DFT results

When the Th-Au compound Th₂Au (I4/mcm, No. 140) is calculated with r2SCAN+rVV10, the volume per atom is 27.5 Å³ per atom. Experimentally, it has a volume of 27.79 Å³/atom (diffraction). When rubidium gadolinium silicide (RbGd₂Si₄) (Ima2, No. 46) is calculated with PBE+U, the volume per atom is 25.5 Å³ per atom. We ran PET-MAD-S 1.6 (machine-learned potential) on zirconium niobium nitride (Zr₂NbN₃) (P3̄m1, No. 164) (ε_biax = -2% in the (0001) plane) and found that its volume per atom is 11.5 Å³ per atom. We ran DFT (PBE) on Pd3Ru3GeSi2 (P-6) and found that its volume per atom is 14.5 Å³ per atom. When ordered Ta₀.₅Nb₀.₅ZrSi₂ (Pmmm, No. 47) (at 2.5 GPa) is calculated with PET-OMat-S (machine-learned potential), the volume per atom is 16.7 Å³ per atom. We ran PET-OMat-S (machine-learned potential) on Sn5S2Se2Te (R-3m) and found that its volume per atom is 27.5 Å³ per atom. We ran DFT (PBEsol) on tin hafnium ruthenium oxide (Sn₂HfRuO₆) (P4/mmm, No. 123) (at 8 GPa) and found that its volume per atom is 12.3 Å³ per atom. We ran DFT (PBE) on Sb₄GaVSe₁₀ (Cm, No. 8) and found that its volume per atom is 29.6 Å³ per atom. When ScP₂S₄Br (P4/mmm, No. 123) is calculated with PET-MAD-S 1.6 (machine-learned potential), the volume per atom is 23.7 Å³ per atom. We ran PET-OMat-S (machine-learned potential) on fluorite-type CoSi₂ (Fm3̄m, No. 225) (ε_biax = -1.5% in the (001) plane) and found that its volume per atom is 12.7 Å³ per atom. In experiments on unstrained CoSi2 (Fm-3m), the volume is 12.87 Å³/atom (diffraction). When the Ag-Au-In-Sn compound Ag₃Au₂InSn₂ (Pm, No. 6) is calculated with DFT (PBEsol), the volume per atom is 20.0 Å³ per atom. We ran Tersoff (force field) on Ge3Si13 (Cm) and found that its volume per atom is 20.5 Å³ per atom.